* 4H diamond (carbon), (0001) slab, H-capped slab of thickness 16.5 Å: HSEsol calculated direct band gap 3.116 eV [measured: bulk C (Fd-3m): smallest direct gap = 7.3 eV (ultraviolet reflectance with Kramers-Kronig analysis)]
* (10-10) wurtzite magnesium selenide surface, 11.0-Å-thick slab: PBEsol calculated direct band gap 2.589 eV [measured: bulk MgSe (zinc blende, F-43m): band gap = 4.05 eV (300 K)]
* (11-20) Cs2PtC2 surface (P-3m1, No. 164), 11.2-Å-thick slab: r²SCAN calculated direct band gap 1.225 eV
* (110) chalcopyrite silver aluminium selenide surface, 4.2-Å-thick slab: HSE06@PBE calculated direct band gap 3.805 eV [measured: bulk AgAlSe2 (I-42d): band gap = 2.55 eV]
* Sb4Se3Te3 (Pm, No. 6), two-dimensional (2D) nanosheet, 1 monolayer: HSE06 calculated direct band gap 1.252 eV
* platinum(IV) sulfide (P-3m1, No. 164), two-dimensional (2D) nanosheet, number of layers: 2: PBE calculated direct band gap 1.258 eV
* gallium(III) nitride, film, in (110) orientation,, slab thickness of about 10 Å: LDA calculated direct band gap 1.750 eV
* rock-salt lithium chloride: PBE+D3(BJ) calculated direct band gap 6.722 eV [measured: band gap = 9.4 eV (NaCl structure)]
* (010) In2GaAlSb4 surface (Cm, No. 8), 9.1-Å-thick slab: PBEsol0 calculated direct band gap 2.166 eV
* Cd2Be2S3Te (P3m1), (11-20) surface, 7.8 Å film: PBE calculated direct band gap 1.691 eV
* Pb2SSe (P4/mmm): SCAN calculated direct band gap 0.383 eV [measured: PbS0.5Se0.5 (alloy, Fm-3m): band gap = 0.33 eV (300 K)]
* Mg4PBr5 (P-62m, No. 189): revPBE+D3(BJ) calculated direct band gap 2.439 eV
* (110) Ga3P2As surface (Cmc21, No. 36), 7.6-Å-thick slab: PBEsol calculated direct band gap 1.864 eV
* GeSiN2O (P21), (001) surface, 9.6 Å film: HSE06@PBE calculated direct band gap 4.410 eV
* (100) CdHgS2 surface (Pmn21, No. 31), 6.3-Å-thick slab: HSE06@PBE calculated direct band gap 2.549 eV
* Al2Ge2O7 (C2/c): PBEsol calculated direct band gap 3.536 eV